Computed values

Task: estimate the r2SCAN meta-GGA result for the (110) surface of TiVGe2Si2 (F222) (10.3 Å film).
Answer: DOS near E_F (about ±0.2 eV) 0.623 states/eV per atom

Q: What does rev-vdW-DF2 give for a two-dimensional structure of GaIn2SeS3 (P3m1, No. 156) (1-layer-thick film) (remark: doubtful)?
A: The work function is 4.7 eV.

Task: estimate the DFT-LDA result for substitutional indium on the germanium site (InGe) (site 1 of 2) in HfGe2SiO8 (Pmmm, No. 47) (1 of 6 replaced) (remark: doubtful: it includes the strain energy of another functional's geometry).
Answer: substitutional energy 2.2 eV

Task: estimate the DFT (PBEsol) result for substitutional copper on the sodium site (CuNa) in Nb4Na2O11 (C2/m, No. 12) (1 of 4 replaced).
Answer: lattice parameter a 16.33 Å, unit-cell parameter b 3.759 Å, c 11.33 Å, average nearest-neighbor distance at the 5-coordinate dopant site 2.311 Å and change in average atomic volume 0.182 %

Task: estimate the DFT-LDA result for the (10-10) surface of ReRu (P-3m1) (4.8 Å film).
Answer: DOS near E_F (about ±0.2 eV) 1.254 states/eV per atom

Q: What does PBE+D3(BJ) give for a neutral zirconium-site vacancy (VZr) in ZrSeTe (P3m1, No. 156) (supercell of 27 atoms)?
A: The DOS near E_F (about ±0.4 eV) is 0.376 states/eV per atom.

Task: estimate the DFT (PBE) result for Bi substituting for Ge (site 1 of 6) in Ge6Si (P-1) (1 in 24) (remark: doubtful).
Answer: substitutional energy 1.1 eV

Q: What does Stillinger-Weber (force field) give for ordered ZnS0.4Se0.4Te0.2 (Imm2, No. 44) (remark: without LO-TO splitting)?
A: The ω_max(Γ) is 432 1/cm.

Q: What does MACE-MPA-0 (machine-learned potential) give for rhombohedral GeSe?
A: The volume per atom is 24 Å³/atom.
Measurements on GeSe (Pnma) find a volume of 22.91 Å³/atom (diffraction).

Task: estimate the DFT (PBEsol) result for the (11-20) ZnHgCdSe3 surface (P3m1, No. 156) (8.4 Å thick film).
Answer: valence band maximum below the vacuum level 5.6 eV

Task: estimate the DFT (PBE) result for Hg3CdRbAs3 (Pmm2, No. 25).
Answer: mass density 7.734 g/cc, average nearest-neighbor distance 2.893 Å, lattice parameter a 5.183 Å, unit-cell parameter b 5.237 Å, c 8.103 Å and average distance d_avg from Hg to the 5 nearest atoms 2.983 Å

Task: estimate the PBE0@PBE result for the (10-10) YF3 surface (P-3m1, No. 164) (13.6 Å thick film).
Answer: valence band maximum below the vacuum level 11.2 eV

Q: What does DFT (PBEsol) give for the (010) NbTaO5 surface (Cm, No. 8) (7.7 Å thick film)?
A: The valence band maximum below the vacuum level is 6.3 eV.

Q: What does RPBE give for the (010) FeCo surface (Cmmm, No. 65) (12.0 Å thick film)?
A: The DOS near E_F (about ±0.2 eV) is 0.855 states/eV per atom, the spin polarisation in the vicinity of the Fermi level is -62.62 % and the largest local spin magnetic moment μ_spin is 2.869 Bohr magnetons.

Q: What does PET-OMat-S (machine-learned potential) give for Al4InScN6 (Cm, No. 8)?
A: The volume per atom is 12 Å³/atom.

Task: estimate the vdW-DF-C09 result for a thin film exposing the (001) face of RbBr (around 10 angstroms thick, outermost rubidium swapped out for silver).
Answer: valence band maximum below the vacuum level 6.5 eV

Task: estimate the DFT (PBE) result for a neutral bismuth-site vacancy (VBi) in a sheet of Bi2Se3 (supercell of 35 atoms) (remark: doubtful: the moment doesn't fit the electron count, so bands are partly filled on this k-mesh).
Answer: net spin magnetic moment per cell 2.39 Bohr magnetons and largest local spin magnetic moment μ_spin 0.102 Bohr magnetons

Q: What does DFT (PBEsol) give for the (110) Al4Ni3Pt surface (P4/mmm, No. 123) (10.2 Å thick film)?
A: The DOS near E_F (about ±0.2 eV) is 0.428 states/eV per atom.

Task: estimate the HSE06@PBE result for the (001) KI surface (Fm-3m, No. 225) (14.0 Å thick film).
Answer: calculated E_g 4.9 eV
In experiments on bulk KI (rocksalt, Fm-3m), the band gap is 6.0 eV.

Q: What does DFT (PBEsol) give for the (100) Zr4CAs4 surface (I4/mmm, No. 139) (9.3 Å thick film)?
A: The calculated direct gap E_g,dir is 0.304 eV.

Task: estimate the r2SCAN meta-GGA result for the (11-20) surface of Ba2PCl (R-3m) (6.9 Å film).
Answer: electron affinity (EA) 2.0 eV

Task: estimate the PBE+D3(BJ) result for a neutral native antimony interstitial (Sb_i) in BiSbTe2 (P3m1, No. 156) (36-atom cell, chemical potentials of the pure elements) (remark: doubtful).
Answer: E_form 2.2 eV

Q: What does r2SCAN+rVV10 give for Cs2H4AsPO8 (Pm, No. 6)?
A: The volume per atom is 14 Å³/atom.

Task: estimate the DFT-LDA result for Cu substituting for Mn in H4FeMnO4 (P2/m) (1 in 4) (remark: not the ground state; doubtful: it includes the strain energy of another functional's geometry).
Answer: substitutional energy 0.8 eV